DFT results

When Pb<sub>3</sub>Mn<sub>2</sub>O<sub>6</sub> (R-3c, No. 167) is calculated with PBE+U, the magnetic moment is 0.2 μB/atom.

Measurements on Sn (Fd-3m) find a volume of 34.19 Å³/atom (diffraction). We ran PBEsol on gray tin (tin) and found that its atomic volume is 35 Å3/atom.

When Ge<sub>3</sub>HfO<sub>8</sub> (Immm, No. 71) (+0.75% [010] uniaxial strain) is calculated with PET-MAD-S 1.6 (machine-learned potential), the E<sub>strain</sub> is 0.681 meV/atom and the σ (uniaxial, tension positive) is 2.765 GPa.

When Mg<sub>12</sub>LuMn<sub>4</sub>Al<sub>12</sub> (I-42m, No. 121) is calculated with PBE, the magnetic moment is 0.0 μB/atom.

Experimentally, SiO2 (P42/mnm) has an optical gap of 8.75 eV (single crystal, 290 K, optical absorption threshold). When α-quartz SiO2 (P3121) is calculated with HSEsol, the calculated E<sub>g</sub> (direct) is 7.754 eV.

We ran PBEsol on Cs2NaInF6 (Fm-3m) and found that its bulk modulus is 38 GPa.

We ran PBE on strontium molybdate(IV) (SrMoO<sub>3</sub>) (Pm-3m, No. 221) (at a pressure of 20 GPa) and found that its density of electronic states g(E) within roughly 0.2 eV on either side of the Fermi level is 0.329 states/eV per atom.

We ran PBEsol on ordered Ge<sub>0.25</sub>Si<sub>0.75</sub>O<sub>2</sub> (P-4m2, No. 115) (at a pressure of 6 GPa) and found that its atomic volume is 17 Å3/atom.